Computed values

formula	space group	system	theory	remark	result	lab value
Se (selenium)	P3121	-	GGA-PBEsol	-	C33 103.4 GPa; C44 38.31 GPa; ν_H 0.224; aggregate shear-wave velocity V_S 1.898 km s⁻¹; θ_D from elastic constants 216.6 K	C33 83.6 GPa (at room temperature, on a single crystal), C44 14.9 GPa (hexagonal, single crystal, 300 K), Poisson's ratio 0.27 (trigonal, isotropic value calculated from elastic data), Debye temperature 150 K (hexagonal, low-temperature value); Se (amorphous): transverse speed of sound 0.96 km/s (290 K)
Bi2Te2S	-	atomically thin sheet, +3.6% uniaxial strain along the shortest lattice vector	r²SCAN	without LO-TO splitting	highest phonon wavenumber at q = 0 (without LO–TO splitting) 223 cm⁻¹	-
Sn4C3Ge	P3m1	(11-20) biaxial strain, ε = +1.5%	PET-MAD-S 1.6 (machine-learned potential)	-	V/N 18.9 Å^3/atom	-
Rb4FeSbCl12	P4/mmm	(001) biaxial strain, ε = -2%	GGA-PBE	-	V/N 30.5 Å^3/atom	-